Calculated properties

* Ga2O3 (P-3m1): r2SCAN ε_elec from r2SCAN 3.81; vs observed: Ga2O3 (C2/m): electronic permittivity = 3.72 (square of refractive index)
* Ag16PbMg7Ge8Se32 (P-4), (1 1 0) facet: r2SCAN (remark: may be polar) surface energy 0.42 J/m²
* Sr2Mg2As2S (R-3m): r2SCAN+rVV10 theoretical density 3.78 g/cc, energy relative to the most stable decomposition products 5 meV per atom, cohesion energy 3.92 eV atom⁻¹
* ThCo2Si2 (I4/mmm), (0 0 1) facet: r2SCAN (remark: on the Th side of (001), next to Th) kinetic barrier to dissociative adsorption of H2 gas with the r2SCAN meta-GGA 0.09 eV, E_a(H2* dissociation, r2SCAN) 0.21 eV, E_TS for H2 dissociation in r2SCAN 0.09 eV
* Li2Ga5Se8 (P-4): r2SCAN+rVV10 net magnetic moment μ 0.00 μB per atom
* CsSnP (P63mc): r2SCAN theoretical density 4.62 g/cc, energy relative to the most stable decomposition products 36 meV per atom, cohesion energy 2.86 eV atom⁻¹
* CoGa2 (P4/mmm): r2SCAN shear modulus G 72 GPa, tensile modulus 184 GPa
* Zr2TiN4 (Pnma): HSE06 volume 11.2 Å^3/atom
* In2SnO5 (C2/c), (10-1) surface: r2SCAN (remark: may be polar) surface energy 1.69 J/m²
* Ac2ScN3 (C2/c): HSE06 theoretical band gap 2.65 eV
* SnWO4 (C2/c): HSE06 volume 15.5 Å^3/atom; vs observed: SnWO4 (Pnna): volume = 13.65 Å³/atom (diffraction)
* ScNi3 (R-3m): r2SCAN volume 12.9 Å^3/atom
* Ba4CuNiTi2O12 (C2/m): HSE06 theoretical band gap 1.69 eV
* KBa2Ge3SbSe (C2/m): r2SCAN+rVV10 net magnetic moment μ 0.00 μB per atom
* LiScTiO4 (P4122): DD-r2SCANH excess of the smallest direct bandgap over the fundamental bandgap at the DD-r2SCANH level 0.00 eV
* PaPdGa4Ge (P4/mmm): r2SCAN theoretical density 8.87 g/cc, energy relative to the most stable decomposition products 1 meV per atom, cohesion energy 4.14 eV atom⁻¹, N(E_F) 0.44 per eV per atom